[DFT-PBE] GeHf2O6 (space group No. 5): volume = 21.6 A^3/atom
[DFT-PBEsol] Mg2SO (space group No. 123): volume = 13.8 A^3/atom
[DFT (r2SCAN)] VZrC2 (space group P4/mmm): volume = 11.1 A^3/atom
[DFT-PBEsol] monoclinic HfO2 (space group P21/c), -0.75% biaxial strain in the (001) plane: volume = 11.2 A^3/atom; vs lab value: unstrained HfO2 (P21/c): volume 11.53 Å³/atom (diffraction)
[DFT-PBEsol] ruthenium(IV) oxide (RuO2) (space group No. 225), 3 GPa: volume = 9.0 A^3/atom; vs lab value: RuO2 (P42/mnm) at ambient pressure: volume 10.46 Å³/atom (diffraction)
[PET-OMat-S (machine-learned potential)] Sn3PbGe4Si4 (space group No. 8), +1% [010] uniaxial strain: volume = 26.9 A^3/atom
[Stillinger-Weber (force field)] Cd2HgZn3Te6 (space group No. 156), P3m1 site ordering, fraction of unlike pairs = 30%: volume = 31.0 A^3/atom
[SevenNet-l3i5 (machine-learned potential)] LiGaSTe (space group No. 69), 1 GPa: volume = 20.5 A^3/atom
[DFT-PBEsol] silica (SiO2) (space group No. 33): volume = 15.2 A^3/atom; vs lab value: SiO2 (P3121): volume 12.56 Å³/atom (diffraction)
[PBE+D3(BJ)] NbSnSe2Te2 (space group No. 10), -4.5% equibiaxial strain in (001): volume = 24.8 A^3/atom
[DFT-PBEsol] ordered CdS0.6Se0.4 (space group No. 160), +1.5% [0001] uniaxial strain: volume = 26.3 A^3/atom
[DFT-PBEsol] spinel cadmium chromite, spins antiparallel between neighbouring (001) planes: volume = 11.2 A^3/atom; vs lab value: CdCr2O4 (Fd-3m): volume 11.34 Å³/atom (diffraction)
[MACE-MPA-0 (machine-learned potential)] BaPbSn2O6 (space group P4/mmm): volume = 14.3 A^3/atom
[DFT-PBE] cubic BTO, 4 GPa: volume = 12.9 A^3/atom; vs lab value: BaTiO3 (Pm-3m) at ambient pressure: volume 12.87 Å³/atom (diffraction)
[DFT-PBE] Cr2Co4Ta2Si7 (space group No. 139): volume = 12.5 A^3/atom
[SCAN] In2AlP2Sb (space group Imm2): volume = 26.5 A^3/atom
[PBE+D3(BJ)] SnSSe (space group P-3m1): volume = 23.0 A^3/atom
[rev-vdW-DF2] CsCl-type cesium bromide: volume = 39.1 A^3/atom
[PBE+D3] ordered In0.5Ga0.5As (space group No. 8): volume = 26.0 A^3/atom
[DFT-PBEsol] CuPt-ordered In0.5Ga0.5Sb, +1% equibiaxial strain in (11-20): volume = 32.0 A^3/atom
[AM05] In3PAsSb (space group No. 44), +1.5% equibiaxial strain in (001): volume = 29.9 A^3/atom
[PBE+U] GdNi2Al3 (space group No. 191): volume = 16.1 A^3/atom
[DFT-PBEsol] RbMg4ScAs4 (space group P2/m), +1% biaxial strain in the (001) plane: volume = 23.6 A^3/atom
[DFT-PBE] TbFe3Ge9 (space group No. 155): volume = 16.7 A^3/atom
[PET-MAD-S 1.6 (machine-learned potential)] CsRbYTlCl6 (space group F-43m): volume = 36.4 A^3/atom
[DFT-PBEsol] chalcopyrite CuAlS2 (space group I-42d): volume = 18.1 A^3/atom; vs lab value: volume 18.38 Å³/atom (diffraction)
[DFT-PBE] ErTlSeTe (space group No. 160): volume = 32.1 A^3/atom
[DFT (LDA)] GeSi2O6 (space group No. 5): volume = 12.1 A^3/atom
[DFT-PBE] FeCuIr4Se8 (space group No. 216), -0.5% [001] uniaxial strain (remark: not the ground state): volume = 20.4 A^3/atom
[GFN1-xTB (tight binding)] ordered Sn0.5Si1.5GeC (space group No. 8), -1% [001] uniaxial strain: volume = 16.9 A^3/atom
[DFT (r2SCAN)] PtHg3Se3Te (space group No. 123): volume = 23.2 A^3/atom
[Tersoff (force field)] wurtzite beryllium oxide, +1% equibiaxial strain in (0001): volume = 7.5 A^3/atom; vs lab value: unstrained BeO (P63mc): volume 6.90 Å³/atom (diffraction)